Task: estimate the DFT (LDA) result for Te substituting for Br (next to 3 Mn) in MnFeBr4 in R-3m (1 in 16).
Answer: density of states within about 0.4 eV of the Fermi energy 0.694 states/eV per atom, spin polarization around the Fermi energy -62.91 %, total spin magnetic moment of the cell 34.94 μ_B and largest atomic spin magnetic moment 4.466 μ_B

Q: What does DFT-PBEsol give for a neutral In vacancy in ScCuIn in P63/mmc (36-site supercell)?
A: The density of states within about 0.4 eV of the Fermi energy is 0.691 states/eV per atom.

Task: estimate the BEEF-vdW result for Hf3TiC4 in C2/m.
Answer: density of states within about 0.4 eV of the Fermi energy 0.154 states/eV per atom

Task: estimate the DFT-PBEsol result for IrRhZnGa in F-43m.
Answer: polycrystalline Poisson's ratio ν (Hill average) 0.309

Q: What does PET-OMAD-S (machine-learned potential) give for a Pt-on-Cu substitution (site 3 of 3) in Y2Cu4SnGe3 in C222 (substitution level 1/12)?
A: The substitution energy E_sub is -1.03 eV.

Q: What does DFT-PBEsol give for a (0001)-oriented surface of Li3As in P63/mmc (7.8 Å thick film)?
A: The mean nearest-neighbor separation is 2.515 Å, the film thickness measured between the outermost atomic centers is 6.236 Å and the shortest nearest-neighbor distance is 2.509 Å.

Task: estimate the DFT-r2SCAN result for La4AgAu3 in Pm.
Answer: ρ 9.366 g/cc, mean nearest-neighbor separation 3.111 Å, lattice parameter a 5.944 Å, unit-cell edge length b 4.892 Å, c-axis lattice parameter 7.649 Å and lattice angle β of the conventional cell 90.18 deg

Q: What does DFT-r2SCAN give for a neutral native Al interstitial in Sc2CoAl8 in P4/mmm (33-atom supercell, referenced to the pure elements)?
A: The defect formation enthalpy ΔHf is 1.54 eV.

Task: estimate the PET-OMAD-S (machine-learned potential) result for YIr4Ga6 in I-42m.
Answer: lowest zone-centre optic mode frequency (negative when imaginary) 68.94 cm^-1

Task: estimate the DFT-r2SCAN result for FeIr4 in C2/m.
Answer: lattice parameter a 8.495 Å, unit-cell edge length b 3.830 Å and c-axis lattice parameter 6.013 Å

Q: What does r²SCAN+rVV10 give for a neutral Co-on-Al antisite (next to 8 Ru) in Ru7CoAl8 in Cmmm (32-atom cell)?
A: The density of states within about 0.4 eV of the Fermi energy is 0.681 states/eV per atom, the spin polarization around the Fermi energy is -0.84 %, the total spin magnetic moment of the cell is 3.71 μ_B and the largest atomic spin magnetic moment is 2.192 μ_B.

Q: What does DFT-PBEsol give for a neutral As vacancy (site 1 of 3) in In3Ga4As7 in R3 (28-atom supercell, referenced to the pure elements)?
A: The defect formation enthalpy ΔHf is 2.60 eV.

Task: estimate the DFT-HSE06 result for a (100)-oriented surface of Mg2HfGa5 in I4/mmm (10.0 Å thick film) (remark: doubtful: it includes the strain energy of another functional's geometry).
Answer: surface formation energy 0.94 J/m^2

Task: estimate the LAK result for a neutral S vacancy (site 3 of 3) in Ca2SnS4 in Ama2 (28-atom supercell, referenced to the pure elements) (remark: doubtful: it includes the strain energy of another functional's geometry).
Answer: defect formation enthalpy ΔHf 1.40 eV

Q: What does DFT-HSE06 give for PdAu3In3Sn3 in P3m1 (remark: doubtful: it includes the strain energy of another functional's geometry)?
A: The heat of formation is -0.28 eV/atom.

Task: estimate the r²SCAN+D3(BJ) result for TaSe2H in R3m.
Answer: heat of formation -0.85 eV/atom

Task: estimate the TPSS result for a (100)-oriented surface of Pb4CdS3Se2 in I4mm (6.3 Å thick film) (remark: doubtful).
Answer: vacuum work function 4.16 eV

Task: estimate the DFT-HSE06 result for a (001)-oriented surface of Mg5Pt6Al in Immm (18.7 Å thick film).
Answer: density of states within about 0.2 eV of the Fermi energy 0.273 states/eV per atom

In the lab, SrSnO3 (Pnma) shows a volume of 13.13 Å³/atom (diffraction).
Task: estimate the DFT-PBEsol result for orthorhombic perovskite SrSnO3 in Pnma.
Answer: mean atomic volume 13.2 Å³/atom

Task: estimate the r²SCAN+SOC result for the (101) surface of Ba5Sr4Mg in P4/mmm (12.9 Å film) (remark: doubtful).
Answer: density of states within about 0.2 eV of the Fermi energy 1.594 states/eV per atom

Q: What does DFT-HSE06 give for Ag3SbSe3Te in R3m?
A: The lattice parameter a is 9.662 Å, the c-axis lattice parameter is 11.30 Å, the ρ is 4.417 g/cc, the mean nearest-neighbor separation is 2.624 Å and the mean bond length at the Sb site for 10-fold coordination is 3.036 Å.

Task: estimate the DFT-HSE06 result for Ba2H3I in P-3m1.
Answer: computed minimum direct band gap 3.581 eV

Q: What does DFT-PBEsol give for a Ni-on-Pd substitution (site 4 of 7) in Pt5Pd7 in Cm (substitution level 1/21) (remark: doubtful: two programs disagree under PBEsol)?
A: The total spin magnetic moment of the cell is 3.498 μ_B and the largest atomic spin magnetic moment is 0.838 μ_B.

Task: estimate the DFT-HSE06 result for a (10-10)-oriented surface of La3PdGa3Ge2 in P-62m (18.8 Å thick film) (remark: doubtful: it includes the strain energy of another functional's geometry).
Answer: surface formation energy 0.87 J/m^2